| formula | symmetry | system | experiment | functional | cell volume per atom [Å3/atom] |
|---|---|---|---|---|---|
| D019 SnTi3 | - | - | - | PBEsol | 17.3 |
| Nb | - | - | volume = 18.56 Å³/atom (diffraction) | r2SCAN | 18.3 |
| ordered In0.5Al0.5N | P3m1 | - | - | revTPSS | 13.1 |
| Ba3O9PbTa2 | P-3m1 | - | - | MACE-MPA-0 (machine-learned potential) | 16.5 |
| NaSn3 | Pm-3m | +1.2% uniaxial strain along [001] | - | MACE-MPA-0 (machine-learned potential) | 26.7 |
| AlCuNi | F-43m | - | - | PBEsol | 13.8 |
| GeHfO8PbSi | P-1 | - | - | r2SCAN | 10.8 |
| Li2Nb4O11 | C2/m | at 9 GPa | - | PBE+D3(BJ) | 11.7 |
| Hf3Zr3AlPb | R-3 | - | - | r2SCAN | 21.7 |
| HfNbO8Zr2 | Pmm2 | +1.5% [100] uniaxial strain | - | PET-MAD-S 1.6 (machine-learned potential) | 11.1 |
| Al2GaIn3N6 | Cm | (001) plane strained biaxially by -2.4% | - | PBEsol | 12.6 |
| Co2Ge3Ni2Si | Pm | - | - | PBE | 13.2 |
| GeSi3O8 | C2/m | +1% biaxial strain in the (100) plane | - | SevenNet-0+D3(BJ) (machine-learned potential) | 8.4 |
| PbSn4Te5 | I4/mmm | +1% [100] uniaxial strain | - | rSCAN | 33.1 |
| galena (PbS) | Fm-3m | - | volume = 26.15 Å³/atom (diffraction) | PBE | 26.9 |
| L12 FeNi3 | Pm-3m | - | volume = 11.14 Å³/atom (diffraction) | revPBE | 11.4 |
| h-MgO | P63/mmc | -1.6% biaxial strain in the (11-20) plane | unstrained MgO (Fm-3m): volume = 9.33 Å³/atom (298 K, diffraction) | PET-OMat-S (machine-learned potential) | 11.2 |
| AlGa7P6Sb2 | Pm | - | - | PBEsol | 22.1 |
| N7NbZr6 | R-3m | - | - | PBEsol | 11.6 |
| LiC | Immm | -2% biaxial strain in the (001) plane | unstrained LiC (Immm): volume = 11.99 Å³/atom (diffraction) | MACE-MPA-0 (machine-learned potential) | 11.4 |
| NaPb3 | P4/mmm | (110) plane strained biaxially by -2.25% | unstrained NaPb3 (Pm-3m): volume = 28.93 Å³/atom (diffraction) | PBEsol | 28.0 |
| Co4MgPb | P-6m2 | under 10 GPa pressure | - | CHGNet 0.3.0 (machine-learned potential) | 13.3 |
| hcp Ru | P63/mmc | - | volume = 13.55 Å³/atom (diffraction) | PBEsol | 13.3 |
| NTa | P63/mmc | - | NTa (P6/mmm): volume = 11.28 Å³/atom (diffraction) | PBEsol | 10.6 |